Calculated properties

Experiment gives NbO2 (distorted rutile (low-temperature tetragonal), I41/a) a band gap of 0.57 eV (film, 20 nm, FTIR reflectance and transmittance).
Task: estimate the PBE result for V substituting for Nb in NbO2 (I41/a) (1 in 8) (remark: doubtful: the moment doesn't fit the electron count, so bands are partly filled on this k-mesh).
Answer: theoretical maximum gap around the Fermi energy 1.570 eV and theoretical occupied-unoccupied gap 0.000 eV

Q: What does HSE06@PBE give for a neutral Mg-on-Sn antisite (site 2 of 2) in MgSn3O4 (Pmm2) (32-atom cell)?
A: The theoretical maximum gap around the Fermi energy is 1.279 eV and the theoretical occupied-unoccupied gap is 1.279 eV.

Task: estimate the PBE result for a neutral vacant selenium site (site 2 of 3) in a sheet of Mo<sub>3</sub>SSe<sub>3</sub>Te<sub>2</sub> (supercell of 27 atoms).
Answer: theoretical maximum gap around the Fermi energy 0.859 eV and theoretical occupied-unoccupied gap 0.859 eV

Experiment gives undoped Si3N4 (amorphous) a band gap of 5.0 eV (stoichiometric).
Q: What does PBE+D3(BJ) give for carbon at the nitrogen position (site 1 of 2) in β-silicon nitride (P6<sub>3</sub>/m) (6.25% C substitution)?
A: The theoretical maximum gap around the Fermi energy is 2.597 eV and the theoretical occupied-unoccupied gap is 0.385 eV.